{"compound": "tetragonal CuAlBr4", "space_group": "No. 112", "method": "r²SCAN+rVV10", "average volume per atom [Å3/atom]": 28, "expt.": "volume = 29.04 Å³/atom (293 K, diffraction)"}
{"compound": "orthorhombic Zn2(SeO3)F2", "space_group": "No. 62", "method": "DFT (r2SCAN)", "average volume per atom [Å3/atom]": 12, "expt.": "volume = 12.00 Å³/atom (153 K, diffraction)"}
{"compound": "tetragonal Sr2Fe2OSe2F2", "space_group": "No. 139", "method": "DFT (r2SCAN)", "average volume per atom [Å3/atom]": 17}
{"compound": "orthorhombic ZnNiSnO4", "space_group": "No. 74", "method": "r²SCAN+U", "average volume per atom [Å3/atom]": 11}